## Ta4Os2NiPdSn4 (I-4, No. 82), +3% equibiaxial strain in (001)
r2SCAN+rVV10 results
remark: doubtful
mh* (harmonic average over directions): 0.463 m_0

## CoMn (P3m1), +1.2% biaxial strain in the (10-10) plane
MEAM (force field) results
mean atomic volume: 11.8 A^3/atom

## Ba2Ni2Pd2Sb3 (I-4m2, No. 119)
MS2 results
remark: doubtful: it includes the strain energy of another functional's geometry
ΔHf: -0.53 eV atom⁻¹

## ZrSnSe2Te2 (P-3m1, No. 164)
r2SCAN+D3(BJ) results
mean atomic volume: 29.2 A^3/atom

## Hf3Te (I-4, No. 82)
OFR2 results
calculated band gap: 0.00 eV

## C18H22As2O4 (P-1, No. 2)
LDA results
calculated band gap: 2.75 eV

## IrCoAl2 (P4/mmm, No. 123), +3% equibiaxial strain in (001)
WC results
calculated band gap: 0.00 eV

## FeAl (Pnma, No. 62)
rev-vdW-DF2 results
electronic DOS in a window of about ±0.4 eV centered on the Fermi energy: 0.808 states/eV per atom
spin polarization near the Fermi level: -42.06 %
largest on-site spin moment: 1.840 μB
experiment: FeAl (Pm-3m): ordered moment = 0 μB (for Fe)